First-principles data

NbS$_4$ in P4/mcc, no. 124 / r2SCAN / E$_f$ -0.6 eV atom⁻¹
BiO$_2$ in P6$_3$/mmc, no. 194, NSP calculation / r2SCAN / E$_f$ -0.7 eV atom⁻¹
Nb$_2$MoB$_6$ in R$\bar{3}$m, no. 166 / r2SCAN / magnetic moment per atom 0.0 μB/atom
Zn3In2As2Se2S in Imm2 / DD-r2SCANH with spin-orbit coupling / calculated band gap 1.2 eV
(110)-oriented Sr$_3$PbO$_4$ surface in I$\bar{4}$3m, no. 217 / r2SCAN / γ$_{surf}$ 0.9 J m⁻²
OsSn2 in Cmce / r2SCANh / volume 21 Å³/atom
AlTaO4 in Pbcn, temperature: 300 / r2SCAN / κ$_L$ along the highest-κ direction at room temperature (r2SCAN, BTE) 14.02 W/m-K / Tr(κ$_L$)/3 of the isotopically pure material at room temperature (BTE, r2SCAN functional) 11.23 W/m-K / τ$_{4ph}$⁻¹/τ$_{tot}$⁻¹ for heat-carrying modes (r2SCAN-BTE, T = 300 K) 4.7 % / thermal-conductivity-weighted median phonon mean free path at room temperature from r2SCAN BTE calculations 48.3 nm / lattice contribution to the thermal conductivity along a at room temperature (Boltzmann transport, r2SCAN functional) 14.02 W/m-K / r2SCAN lattice thermal conductivity κ$_L$ in the b direction at room temperature from the phonon Boltzmann equation 6.91 W/m-K; vs lab value: AlTaO4 (C2/m): thermal conductivity = 3.9 W/(m K) (polycrystal, 94.5% dense, 298 K, laser flash with DSC heat capacity)
Bi3ScO7 in C2221 / r2SCAN, with independent particles / film extinction coefficient at 365 nm 0.29 / refractive index n of the film at 365 nm 2.36
NaF$_2$ in I4/mmm, no. 139 / r2SCAN / E$_f$ -1.9 eV atom⁻¹
Tb$_2$Sc$_3$S$_7$ in C2/m, no. 12 / r2SCAN / volume 20 Å³/atom
KBa$_6$Ag$_3$Te$_{14}$ in P6$_3$/mcm, no. 193 / HSE06 / calculated minimum direct band gap 1.55 eV
CaBi$_2$Te$_4$ in R$\bar{3}$m, no. 166 / r2SCAN+rVV10 / shear modulus G 19 GPa / Young's modulus E 47 GPa
Ca$_4$SbBr$_5$ in Cmmm, no. 65 / HSE06 / calculated band gap 2.5 eV
AuPS$_4$ in P$\bar{1}$, no. 2 / HSE06 with spin-orbit coupling / CBM spin splitting (HSE06) 0.000 meV / HSE06 band-gap energy (SOC included) 1.81 eV / valence-band-edge spin splitting calculated with HSE06 0.000 meV / linear-in-k spin-splitting parameter of the valence band edge from HSE06 0.00 eV Å / CBM k-linear spin-splitting strength (HSE06+SOC) 0.00 eV Å / direct–fundamental bandgap difference ΔE$_g$ in HSE06 with SOC 0.47 eV
CsCu3O2 in P-3m1, temperature: 300 / r2SCAN+U / κ$_{ph}$ ∥ c (300 K, BTE, r2SCAN with Hubbard U) 0.49 W/m-K
ZnBeS$_2$ in P$\bar{4}$m2, no. 115 / r2SCAN+rVV10 / shear modulus G 49 GPa / Young's modulus E 124 GPa
Bi$_2$TiO$_5$ in Pnma, no. 62 / r2SCAN / incompressibility 54 GPa
Na2In2Sb7As in P21/m, temperature: 600, bands: hse06, carriers: electrons, doping: 19 / strained cells' stresses (r2SCAN) / longitudinal elastic stiffness given to AMSET 41 GPa
triclinic TaW5ReS22 (tantalum tungsten rhenium sulfide) in P1, no. 1 / r2SCAN with independent particles and HSE06's gap, at 589 nm / birefringence at 589 nm (if below the direct band gap) 0.863 / refractive index at 589 nm (for photon energies below the direct gap) 3.22
CuAlSeS in I2$_1$2$_1$2$_1$, no. 24 / r2SCAN / crystal density 4.20 g/cc / formation energy with respect to competing phases 9 meV per atom / atomization energy per atom 4.10 eV atom⁻¹
(11$\bar{2}$8)-oriented CaO surface in P6$_3$/mmc, no. 194 / r2SCAN / γ$_{surf}$ 1.2 J m⁻²; vs lab value: CaO (Fm-3m): mean surface energy = 1.31 J/m² (296 K, total surface energy, heat of solution)
Sc$_2$MgIr$_2$Sb$_2$ in P$\bar{4}$m2, no. 115 / r2SCAN with the gap of HSE06, with independent particles / film extinction coefficient at 365 nm 2.15 / refractive index n of the film at 365 nm 3.74
LuScVMoC4 in P-6m2 / PBEsol / incompressibility 229 GPa
Cs(OF$_2$)(PF$_6$) in P2$_1$/c, no. 14 / r2SCAN+rVV10 / incompressibility 13 GPa
TeSe2 in R-3m / r2SCAN+rVV10 / crystal density 5.64 g/cc / formation energy with respect to competing phases 19 meV per atom / atomization energy per atom 2.63 eV atom⁻¹
ScHf$_3$C$_4$ in Pm$\bar{3}$m, no. 221 / r2SCAN / α²F-weighted log-average phonon energy from r2SCAN 39.6 meV / λ$_{ep}$⟨(ħω)²⟩ with the r²SCAN functional 638 meV²
Ba$_4$MgGe$_2$N$_6$ in Fddd, no. 70 / HSE06 / calculated minimum direct band gap 2.89 eV
BaNbO$_2$N in P4mm, no. 99 / r2SCANh / E$_f$ -2.5 eV atom⁻¹
ZnNi$_2$SeO$_6$ in R$\bar{3}$, no. 148, temperature: 300 / Boltzmann equation in r2SCAN+U / mean phonon Γ/ω (r2SCAN+U, 300 K) 1.9 % / relative contribution of phonon coherences to the lattice thermal conductivity at room temperature (BTE, r2SCAN+U) 5.34 %
(001)-oriented KGa$_5$Te$_8$ surface in P2, no. 3 / r2SCAN / ionization potential 3.1 eV
Ga3OCl5 in P-1 / r2SCAN / crystal density 2.78 g/cc / formation energy with respect to competing phases 29 meV per atom / atomization energy per atom 3.35 eV atom⁻¹
MgZr$_4$N$_6$ in C2/m, no. 12 / HSE06 / volume 13 Å³/atom